We ran PBE+U on V$_{2}$MnCoAs$_{2}$ (R3m) ((11$\bar{2}$0)-plane biaxial strain: -3%) and found that its calculated band gap is 0.6 eV.
Measurements on GaP (F-43m) find a band gap of 2.24 eV (sphalerite, 298 K). We ran GGA-PBEsol on GaP and found that its calculated band gap is 1.5 eV.
Experimentally, unstrained GaS (β) has a band gap of 2.5 eV (indirect). We ran HSE06@PBE on GaS (P6$_{3}$mc) (strained +1.12% in shear between [1$\bar{1}$00] and [11$\bar{2}$0]) and found that its calculated band gap is 2.2 eV.
Experiment gives unstrained BiOF (matlockite (PbFCl) type, P4/nmm) a band gap of 3.6 eV. We ran GW (G0W0@PBE) on BiOF (R$\bar{3}$m) ((0001)-plane biaxial strain: -1.2%) and found that its calculated band gap is 4.0 eV.
When ordered Ba$_{0.5}$Ca$_{0.5}$Mg$_{2}$Bi$_{2}$ (P2/m) is calculated with HSE, the calculated band gap is 1.0 eV.
We ran GGA-PBE on ZnSiN$_{2}$ (R3m) and found that its calculated band gap is 0.6 eV.
In the lab, BN (phase not stated) shows a band gap of 6.4 eV (300 K, indirect). When w-BN is calculated with r²SCAN, the calculated band gap is 5.7 eV.
We ran HSE on In$_{6}$P$_{3}$As$_{2}$Sb (P1) and found that its calculated band gap is 0.5 eV.
Experimentally, In0.75Ga0.25P (P63mc) has a band gap of 1.6 eV (nanostructure, 10 K, photoluminescence assigned to band-to-band emission). We ran GGA-PBEsol on In3GaP4 (R3m) and found that its calculated band gap is 0.5 eV.
When Ca$_{3}$H$_{2}$I$_{4}$ (I4/mmm) (under an applied pressure of 6 GPa) is calculated with r²SCAN+rVV10, the calculated band gap is 2.0 eV.
We ran GGA-PBEsol on Cu2Sb-type Mn$_{2}$Sb (ε_[001] = +1.5%, uniaxial) and found that its calculated band gap is 0.0 eV.
Measurements on unstrained CdGeAs2 (I-42d) find a band gap of 0.52 eV (298 K). We ran HSE on CdGeAs$_{2}$ (Aem2) (+1.6% biaxial (100) strain at constant perpendicular cell length) and found that its calculated band gap is 0.0 eV.